Task: estimate the PBEsol result for Al3BP4 [Amm2].
Answer: calculated minimum vertical band gap 0.906 eV

Task: estimate the rSCAN result for BeCu2I4 [I-42m].
Answer: calculated minimum vertical band gap 2.611 eV

Task: estimate the r2SCAN result for ScBN₂ [C2/m, No. 12] (+1% uniaxial strain along [100]) (remark: doubtful: the gap is so narrow that the bands may be crossed or inverted).
Answer: calculated minimum vertical band gap 0.090 eV

Q: What does HSE06 give for antiperovskite Ca₃SnO (at 2 GPa)?
A: The calculated minimum vertical band gap is 0.399 eV.

Q: What does TASK give for LaSH [P6̄m2, No. 187]?
A: The calculated minimum vertical band gap is 3.544 eV.

Q: What does HSE06+D3(BJ) give for CH₃N₃O₂S [P1̄, No. 2] (at 0.5 GPa)?
A: The calculated minimum vertical band gap is 5.860 eV.

Task: estimate the PBEsol result for gamma-Si3N4 [Fd-3m] (-1.5% biaxial strain in the (111) plane).
Answer: calculated minimum vertical band gap 3.247 eV
In experiments on unstrained Si3N4 (cubic spinel, Fd-3m), the band gap is 4.8 eV (powder, soft X-ray absorption and emission spectroscopy).

Task: estimate the HSE03 result for AgAlTiSe₄ [I4̄, No. 82] (on the lattice of AgAlSnSe4).
Answer: calculated minimum vertical band gap 2.130 eV

Task: estimate the HSE06 result for Cd₅OTe₄ [I4̄m2, No. 119] (at 2 GPa).
Answer: calculated minimum vertical band gap 1.407 eV

Q: What does r2SCAN give for PbZn₅Se₆ [P3m1, No. 156]?
A: The calculated minimum vertical band gap is 1.348 eV.

Task: estimate the HSE06+D3(BJ) result for C6H5NS3 [P21/m] (at 1 GPa).
Answer: calculated minimum vertical band gap 1.908 eV and harmonic mean of the directional hole effective masses 1.782 m0

Task: estimate the PBEsol result for LaMoN3 [P21/m] (+2% biaxial strain in the (001) plane, other dimensions held).
Answer: calculated minimum vertical band gap 1.216 eV